DFT results

formula; space group; functional; remark; result; experiment
Mn₃Rb₄F₁₂; Cmmm; r2SCAN+U; the magnetic order is undecided; "maximum local moment m_max 4.20 μB; saturation magnetic polarisation J_s 0.00 T; energy gain of the FM state over the most stable alternative spin configuration -17 meV per magnetic atom"; -
ZnPd₂Ni; P4/mmm; DFT (r2SCAN); -; "maximum local moment m_max 0.84 μB; saturation magnetic polarisation J_s 0.00 T; Fermi-level spin polarization magnitude 0.0 %; energy gain of the FM state over the most stable alternative spin configuration -24.4 meV per magnetic atom"; -
CaMnCr2O6; Amm2; DFT (PBEsol); -; "maximum local moment m_max 2.34 μB; saturation magnetic polarisation J_s 0.30 T; energy gain of the FM state over the most stable alternative spin configuration -128 meV per magnetic atom"; -
Eu6Sn2NF; Fm-3m; DFT (r2SCAN); -; "maximum local moment m_max 6.66 μB; saturation magnetic polarisation J_s 1.89 T; Fermi-level spin polarization magnitude 98 %; energy gain of the FM state over the most stable alternative spin configuration 16 meV per magnetic atom"; -
Fe₂O₂Cl; C2/m; r2SCAN+U; -; "maximum local moment m_max 3.75 μB; saturation magnetic polarisation J_s 0.00 T; energy gain of the FM state over the most stable alternative spin configuration -127 meV per magnetic atom"; -
NiAgF₅; C2/c; r2SCAN+U; -; "maximum local moment m_max 1.68 μB; saturation magnetic polarisation J_s 0.00 T; energy gain of the FM state over the most stable alternative spin configuration -9 meV per magnetic atom"; -
EuLiF₃; P6₃/m; DFT (r2SCAN); -; "maximum local moment m_max 6.79 μB; saturation magnetic polarisation J_s 1.44 T; energy gain of the FM state over the most stable alternative spin configuration 2 meV per magnetic atom"; -
LiNi3O4; I4/mmm; DFT (r2SCAN); -; "maximum local moment m_max 1.56 μB; saturation magnetic polarisation J_s 0.00 T; Fermi-level spin polarization magnitude 0.0 %"; -
GdCr2Ge2; I4/mmm; DFT (r2SCAN); -; "maximum local moment m_max 7.10 μB; saturation magnetic polarisation J_s 0.90 T; Fermi-level spin polarization magnitude 24 %; energy gain of the FM state over the most stable alternative spin configuration -206.4 meV per magnetic atom"; -
Zn2NiAl3O8; R3m; r2SCAN+U; -; "maximum local moment m_max 1.77 μB; saturation magnetic polarisation J_s 0.26 T; Fermi-level spin polarization magnitude 99 %; energy gain of the FM state over the most stable alternative spin configuration 31 meV per magnetic atom"; -
Cr₅MnO₁₆; P2/m; r2SCAN+U; -; "maximum local moment m_max 2.52 μB; saturation magnetic polarisation J_s 0.00 T; energy gain of the FM state over the most stable alternative spin configuration -4 meV per magnetic atom"; -
Ir₂CoFe; P4mm; DFT (r2SCAN); the magnetic order is undecided; "maximum local moment m_max 3.08 μB; saturation magnetic polarisation J_s 1.19 T; Fermi-level spin polarization magnitude 18 %; energy gain of the FM state over the most stable alternative spin configuration 3 meV per magnetic atom"; -
CrMnLiF₆; R3; DFT (r2SCAN); -; "maximum local moment m_max 4.20 μB; saturation magnetic polarisation J_s 0.21 T; energy gain of the FM state over the most stable alternative spin configuration -20 meV per magnetic atom"; CrMnLiF6 (phase not stated): saturation moment per atom 0.456 μB (4.2 K)
Cs3NiO2(O2)2; P-1; r2SCAN+U; -; "maximum local moment m_max 0.80 μB; saturation magnetic polarisation J_s 0.15 T; energy gain of the FM state over the most stable alternative spin configuration 2 meV per magnetic atom"; -
NiCuKSe₂; I4̄m2; DFT (r2SCAN); -; "maximum local moment m_max 1.04 μB; saturation magnetic polarisation J_s 0.00 T; Fermi-level spin polarization magnitude 0.0 %; energy gain of the FM state over the most stable alternative spin configuration -25 meV per magnetic atom"; -
CuNiO₂H₂F₂; P2₁; r2SCAN+rVV10; -; "maximum local moment m_max 1.65 μB; saturation magnetic polarisation J_s 0.00 T; energy gain of the FM state over the most stable alternative spin configuration -34 meV per magnetic atom"; -
FeMnRbCl₆; Pmmm; r2SCAN+U+rVV10; -; "maximum local moment m_max 4.36 μB; saturation magnetic polarisation J_s 0.00 T; energy gain of the FM state over the most stable alternative spin configuration -176 meV per magnetic atom"; -
MnCoGa2; P-3m1; DFT (r2SCAN); -; "maximum local moment m_max 3.54 μB; saturation magnetic polarisation J_s 0.00 T; Fermi-level spin polarization magnitude 0.0 %; energy gain of the FM state over the most stable alternative spin configuration -11.7 meV per magnetic atom"; MnCoGa2 (Fm-3m): saturation moment per atom 0.335 μB (5 K, magnetometry)
Cs₄Sb₂Br₃Cl₉; Amm2; HSEsol; -; "maximum local moment m_max 0.19 μB; saturation magnetic polarisation J_s 0.00 T"; -
V₄Mn₃NaO₁₂; Im3̄; DFT (r2SCAN); -; "maximum local moment m_max 3.50 μB; saturation magnetic polarisation J_s 1.07 T; Fermi-level spin polarization magnitude 100 %; energy gain of the FM state over the most stable alternative spin configuration 25 meV per magnetic atom"; -
RhNiBa₂O₆; Fm3̄m; DFT (PBE); -; "maximum local moment m_max 1.64 μB; saturation magnetic polarisation J_s 0.45 T; Fermi-level spin polarization magnitude 86 %; energy gain of the FM state over the most stable alternative spin configuration 34 meV per magnetic atom"; -
Mn₂ZnS₄; Fd3̄m; DFT (r2SCAN); -; "maximum local moment m_max 3.83 μB; saturation magnetic polarisation J_s 0.72 T; Fermi-level spin polarization magnitude 100 %; energy gain of the FM state over the most stable alternative spin configuration 9 meV per magnetic atom"; -
RhFeMnCl₆; P2₁2₁2; r2SCAN+rVV10; -; "maximum local moment m_max 4.33 μB; saturation magnetic polarisation J_s 0.00 T; energy gain of the FM state over the most stable alternative spin configuration -9 meV per magnetic atom"; -
iron antimonate; I4₁md; r2SCAN+rVV10; -; "maximum local moment m_max 3.87 μB; saturation magnetic polarisation J_s 0.00 T; energy gain of the FM state over the most stable alternative spin configuration -154 meV per magnetic atom"; -